* Au1 Cu1 K6 O2 (space group P-6m2, #187): GGA-PBEsol V/N 30 Å^3/atom
* Li2 O4 W1 (space group Fd-3m, #227), -2.4% (001) biaxial strain: HSE06@PBE calculated bandgap energy 6.4 eV [lab value: unstrained Li2 O4 W1 (R-3): optical gap 3.5 eV (indirect-transition Tauc fit, Kubelka-Munk Tauc plot)]
* Sc7InN8 (space group C2/m), +1.5% uniaxial strain along [010]: GGA-PBE d_max from Sc to its first coordination shell 2.305 Å, mean transverse normal strain -0.346 %
* La1 Mn1 Zn2 (space group P4/mmm, #123): DFT-LDA electronic DOS in a window of about ±0.2 eV centered on the Fermi energy 0.806 states/eV per atom, spin polarization near the Fermi level -10.23 %, largest on-site spin moment 3.095 μB
* O3 W1 (space group Pm-3m, #221), -1% (001) biaxial strain: PET-OMAD-S (machine-learned potential) V/N 14 Å^3/atom [lab value: unstrained O3 W1 (P21/c): volume 13.22 Å³/atom (diffraction)]
* Ba2 O6 Ti1 Zr1 (space group P4mm, #99): r²SCAN calculated bandgap energy 2.9 eV [lab value: Ba2 O6 Ti1 Zr1 (alloy, Pm-3m): band gap 3.3 eV (diffuse reflectance)]
* AlInO3 (space group R-3c): GGA-PBEsol (remark: doubtful: it includes the strain energy of another functional's geometry) heat of formation -2.3 eV atom⁻¹
* In3Se2S (space group Cm), +2% biaxial strain in the (100) plane, other dimensions held: DFT-LDA elastic strain energy 4.789 meV atom⁻¹, ⟨σ∥⟩ (tension positive) 1.318 GPa
* C1 N3 Nb4 (space group Pmm2, #25), [100]–[001] shear strain: +3.38%: TPSS electronic DOS in a window of about ±0.4 eV centered on the Fermi energy 0.317 states/eV per atom, elastic strain energy 7.871 meV atom⁻¹, shearing stress (τ) 6.672 GPa
* Cs6 S6 Sn1 Zn1 (space group Cm, #8): HSE06@PBE calculated Eg^dir 3.068 eV
* Cd2 S3 Sn2 Te1 (space group Pmmm, #47), 2 GPa: GGA-PBE unit-cell parameter a 4.041 Å, unit-cell edge length b 5.876 Å, unit cell dimension c 8.083 Å, D_calc 5.936 g cm⁻³, mean nearest-neighbour distance 2.821 Å, min. Te–1NN distance 2.938 Å
* Al2 As5 B2 In4 Sb3 (space group Amm2, #38), [100]–[010] shear strain: +3.38%: r2SCAN+rVV10 (remark: doubtful: the gap is so narrow that the bands may be crossed or inverted) calculated bandgap energy 0.1 eV
* B2 La1 (space group I4/mmm, #139): GGA-PBEsol (remark: without LO-TO splitting) top zone-centre optical mode 1070 cm-1
* alpha-GeTe (space group R3m): HSE calculated bandgap energy 0.8 eV [lab value: band gap 0.6 eV (distorted rock salt)]
* ScBN2 (space group R3m), on the lattice of InBN2: rSCAN mh* (harmonic average over directions) 0.677 m_e
* CaAgGaSb2 (space group P3m1), +1% biaxial strain in the (10-10) plane: GGA-PBEsol V/N 26 Å^3/atom
* L12 TaCo3 (space group Pm-3m): DFT-LDA electronic DOS in a window of about ±0.2 eV centered on the Fermi energy 0.981 states/eV per atom, Fermi-surface average of vF 2.667 10⁵ m/s
* Fe1 Ge1 Sc1 (space group P-62m, #189): GGA-PBE unit-cell parameter a 6.482 Å, unit cell dimension c 3.966 Å, D_calc 5.988 g cm⁻³, mean nearest-neighbour distance 2.583 Å, min. Fe–1NN distance 2.470 Å, d_max from Fe to its first coordination shell 2.574 Å [lab value: a = 6.541, c = 3.89 Å (hexagonal Fe2P-type, single crystal, powder X-ray diffraction)]
* Rh1 Ru2 (space group C2/c, #15), -1.2% strain applied along the [001] axis: r²SCAN unit-cell parameter a 8.108 Å, unit-cell edge length b 4.702 Å, unit cell dimension c 5.015 Å, D_calc 12.47 g cm⁻³, mean nearest-neighbour distance 2.627 Å, min. Ru–1NN distance 2.626 Å
* Sn2ZnF6 (space group Immm): rev-vdW-DF2 V/N 15 Å^3/atom
* perovskite TbNiO3 (space group Pnma, #62): PBE+U unit-cell parameter a 5.610 Å, unit-cell edge length b 7.520 Å, unit cell dimension c 5.232 Å
* Ca1 Si2 (space group Fm-3m, #225): r²SCAN V/N 24 Å^3/atom [lab value: Ca1 Si2 (P-3m1): volume 22.25 Å³/atom (diffraction)]
* Al2 Ta1 (space group P6_222, #180): RPBE electronic DOS in a window of about ±0.2 eV centered on the Fermi energy 0.690 states/eV per atom
* ordered W0.5Mo0.5N (space group P3m1, #156), -4.5% (0001) biaxial strain: GGA-PBE electronic DOS in a window of about ±0.2 eV centered on the Fermi energy 0.641 states/eV per atom